DFT results

At the PET-OMAD-S (machine-learned potential) level, BaAl2Si2 [Pnma] (-2.25% biaxial strain in the (001) plane) shows an E_strain of 7.871 meV per atom and a ⟨σ_∥⟩ (tension positive) of -2.551 GPa.
At the Stillinger-Weber (force field) level, zinc-blende CdSe [F-43m] (on the lattice of HgSe) shows a longitudinal wave velocity of the polycrystalline aggregate of 4.033 km/s, a polycrystalline transverse sound velocity of 2.331 km/s and a Debye temperature from elastic constants of 253.2 K. In experiments on unstrained CdSe (P63mc), the longitudinal speed of sound is 3.68 km/s (polycrystal, 295 K, ultrasonic pulse-echo), the transverse speed of sound is 1.59 km/s and the Debye temperature is 181 K.
At the DFT-r2SCAN level, Al2AsBi [P3m1] shows a frequency of the lowest Γ-point optical mode (negative values denote imaginary frequencies) of 31.32 cm⁻¹.
At the DFT-PBEsol level, GeSi3 [P2/m] (-2.4% biaxial strain in the (100) plane, other dimensions held) (remark: doubtful: the gap is so narrow that the bands may be crossed or inverted) shows a calculated direct band gap of 0.228 eV.